cubic SnSi<sub>3</sub>Ge<sub>4</sub> (#215), (001) in-plane biaxial strain of -2% by PBE (remark: without LO-TO splitting) → highest phonon wavenumber at q = 0 (without LO–TO splitting) 386 cm-1
cubic TiS<sub>2</sub> by PET-OMAD-S (machine-learned potential) (remark: without LO-TO splitting) → highest phonon wavenumber at q = 0 (without LO–TO splitting) 367 cm-1
D019 Ti3Ga (P63/mmc), +0.75% uniaxial strain along [11-20] by r2SCAN (remark: without LO-TO splitting) → highest phonon wavenumber at q = 0 (without LO–TO splitting) 295 cm-1
tetragonal CdZnTe<sub>2</sub> (#115), (110) in-plane biaxial strain of +1.2% by r2SCAN (remark: without LO-TO splitting) → highest phonon wavenumber at q = 0 (without LO–TO splitting) 167 cm-1
rock-salt ScN (Fm-3m), +1% uniaxial strain along [001] by optB88-vdW (remark: without LO-TO splitting) → highest phonon wavenumber at q = 0 (without LO–TO splitting) 289 cm-1 [measured: ScN (Fm-3m): highest zone-centre phonon 340.7 cm⁻¹ (film, spectroscopic ellipsometry)]
cubic LiScCo<sub>4</sub>Se<sub>8</sub> (#216) by PBEsol (remark: without LO-TO splitting) → highest phonon wavenumber at q = 0 (without LO–TO splitting) 334 cm-1
trigonal TiNiAl<sub>2</sub> (#156) by SevenNet-l3i5 (machine-learned potential) (remark: without LO-TO splitting) → highest phonon wavenumber at q = 0 (without LO–TO splitting) 368 cm-1
tetragonal Al<sub>3</sub>As<sub>2</sub>Sb (#119) by PET-MAD-S 1.6 (machine-learned potential) (remark: without LO-TO splitting) → highest phonon wavenumber at q = 0 (without LO–TO splitting) 369 cm-1
tetragonal MgNbOs<sub>2</sub>C<sub>4</sub> (#99) by PET-OMat-S (machine-learned potential) (remark: without LO-TO splitting) → highest phonon wavenumber at q = 0 (without LO–TO splitting) 1186 cm-1
hexagonal close-packed Mg by r2SCAN (remark: without LO-TO splitting) → highest phonon wavenumber at q = 0 (without LO–TO splitting) 266 cm-1 [measured: highest zone-centre phonon 7.23 THz (hcp, 290 K, Γ3+ mode, from force-constant fit to measured phonon data)]
tetragonal In<sub>2</sub>AsSb (#115) by RPBE+D3 (remark: without LO-TO splitting) → highest phonon wavenumber at q = 0 (without LO–TO splitting) 189 cm-1
O3-NaScO<sub>2</sub> by PET-OMat-S (machine-learned potential) (remark: without LO-TO splitting) → highest phonon wavenumber at q = 0 (without LO–TO splitting) 515 cm-1
InAl2NP2 (I-4m2) by LDA (remark: without LO-TO splitting) → highest phonon wavenumber at q = 0 (without LO–TO splitting) 490 cm-1
rock-salt PbTe (Fm-3m) by LDA (remark: without LO-TO splitting) → highest phonon wavenumber at q = 0 (without LO–TO splitting) 54 cm-1 [measured: highest zone-centre phonon 31.7 cm⁻¹ (a transverse optical mode, at 300 K)]
orthorhombic GeSi<sub>5</sub> (#44), under 8 GPa by Tersoff (force field) (remark: without LO-TO splitting) → highest phonon wavenumber at q = 0 (without LO–TO splitting) 586 cm-1
Mg4ZrSnSi2N8 (P1) by PET-OMat-S (machine-learned potential) (remark: without LO-TO splitting) → highest phonon wavenumber at q = 0 (without LO–TO splitting) 811 cm-1
orthorhombic W<sub>3</sub>Ta<sub>3</sub>PtAg (#47) by PBEsol (remark: without LO-TO splitting) → highest phonon wavenumber at q = 0 (without LO–TO splitting) 212 cm-1
rhombohedral PbGe<sub>2</sub>Si<sub>7</sub> (#160) by PET-OMat-S (machine-learned potential) (remark: without LO-TO splitting) → highest phonon wavenumber at q = 0 (without LO–TO splitting) 457 cm-1
tetragonal MoPt (#123) by PBEsol (remark: without LO-TO splitting) → highest phonon wavenumber at q = 0 (without LO–TO splitting) 191 cm-1
monoclinic ScCu<sub>2</sub>GaO<sub>4</sub> (#12) by PBEsol (remark: without LO-TO splitting) → highest phonon wavenumber at q = 0 (without LO–TO splitting) 693 cm-1
ScInGaN3 (Cm) by PET-OMAD-S (machine-learned potential) (remark: without LO-TO splitting) → highest phonon wavenumber at q = 0 (without LO–TO splitting) 661 cm-1
trigonal PtS<sub>2</sub> (#164), (0001) in-plane biaxial strain of +1% by GFN1-xTB (tight binding) (remark: without LO-TO splitting) → highest phonon wavenumber at q = 0 (without LO–TO splitting) 265 cm-1 [measured: PtS2 (P-3m1): highest zone-centre phonon 343 cm⁻¹ (film, Raman)]
NiPd (Pm-3m) by PBE (remark: without LO-TO splitting) → highest phonon wavenumber at q = 0 (without LO–TO splitting) 210 cm-1
SbI<sub>3</sub>, 2D sheet, in-plane strain: +0.8%, biaxial by r2SCAN (remark: without LO-TO splitting) → highest phonon wavenumber at q = 0 (without LO–TO splitting) 177 cm-1